{"compound": "yttrium cadmium aluminum sulfide (Y3CdAlS7)", "space_group": "P63", "method": "PET-MAD-S 1.6 (machine-learned potential)", "single-crystal elastic constant C44 [GPa]": 37.81, "Poisson's ratio (Voigt–Reuss–Hill average)": 0.252, "longitudinal wave speed cL in a polycrystal [km s⁻¹]": 5.033, "speed of sound (shear waves, polycrystal) [km s⁻¹]": 2.898, "Debye temperature derived from elastic moduli [K]": 345.6}
{"compound": "europium zinc germanide (EuZn2Ge2)", "space_group": "P4/nmm", "system": "(110)-plane biaxial strain: +1.5%", "method": "DFT (PBEsol)", "strain component in the direction normal to (110) [%]": -0.970}
{"compound": "intermetallic Ti2Ag", "space_group": "I4/mmm", "method": "DFT-LDA", "volume [Å³ per atom]": 16}
{"compound": "intermetallic CoPt2NiAl4", "space_group": "Amm2", "system": "(001)-plane biaxial strain: +3%", "method": "DFT (PBEsol)", "volume [Å³ per atom]": 13}
{"compound": "pyrochlore calcium pyrotantalate", "method": "revTPSS", "conduction-band effective mass [m0]": 0.71}
{"compound": "SnGeSi14", "space_group": "P-42m", "method": "PBE0", "calculated Eg [eV]": 1.5}
{"compound": "yttrium tantalate (YTaO4)", "space_group": "P-4m2", "system": "under an applied pressure of 4.5 GPa", "method": "DFT (PBEsol)", "(V − V0)/V0 [%]": -2.245}
{"compound": "C15 TaV2", "system": "cell parameters taken from HfV2", "method": "RPBE", "calculated Eg [eV]": 0.0, "experiment": "unstrained TaV2 (C-15, Fd-3m): band gap = 0 eV (a metal, no gap)"}
{"compound": "Ag2PbGeO4", "space_group": "P-3m1", "system": "under an applied pressure of 4 GPa", "method": "r2SCAN meta-GGA", "volume [Å³ per atom]": 15}
{"compound": "FeCoNi2", "space_group": "P-3m1", "method": "PET-OMat-S (machine-learned potential)", "polycrystalline shear modulus in the Voigt-Reuss-Hill approximation [GPa]": 83.24, "E_Hill [GPa]": 215.4, "single-crystal elastic constant C11 [GPa]": 290.7, "single-crystal elastic constant C12 [GPa]": 141.4, "single-crystal elastic constant C13 [GPa]": 86.50, "single-crystal elastic constant C33 [GPa]": 356.3}
{"compound": "intermetallic CuCoAl2", "space_group": "P4/mmm", "system": "cell parameters taken from TiCoAl2", "method": "DFT (PBE)", "remark": "doubtful", "net spin moment [μB/atom]": 0.1}
{"compound": "strontium calcium ruthenium oxide (SrCaRu2O6)", "space_group": "Imm2", "method": "DFT (PBEsol)", "volume [Å³ per atom]": 12}
{"compound": "PbCdSe2", "space_group": "P4/mmm", "method": "DFT (PBEsol)", "single-crystal elastic constant C13 [GPa]": 25.80, "single-crystal elastic constant C33 [GPa]": 128.9, "single-crystal elastic constant C44 [GPa]": 17.86, "Poisson's ratio (Voigt–Reuss–Hill average)": 0.303, "longitudinal wave speed cL in a polycrystal [km s⁻¹]": 3.499, "speed of sound (shear waves, polycrystal) [km s⁻¹]": 1.861}
{"compound": "Sn3C3Si2", "space_group": "P3m1", "method": "PET-MAD-S 1.6 (machine-learned potential)", "volume [Å³ per atom]": 17}
{"compound": "copper(II) chloride (CuCl2)", "space_group": "R-3m", "method": "DFT-LDA", "mean density of states in a window of roughly ±0.2 eV centred on EF [states/eV per atom]": 1.899, "mean Fermi velocity ⟨vF⟩ [10⁵ m/s]": 1.449, "max. atomic spin moment ms [μ_B]": 0.000, "experiment": "CuCl2 (monoclinic layered, C2/m): ordered moment = 0.5 μB (for Cu, 2 K, neutron powder diffraction)"}
{"compound": "Heusler MnNi2Sn", "space_group": "Fm-3m", "method": "DFT (PBEsol)", "E_f [eV/atom]": -0.2, "experiment": "formation enthalpy = -119 kJ/mol (give or take 0.03, by high-temperature direct reaction calorimetry)"}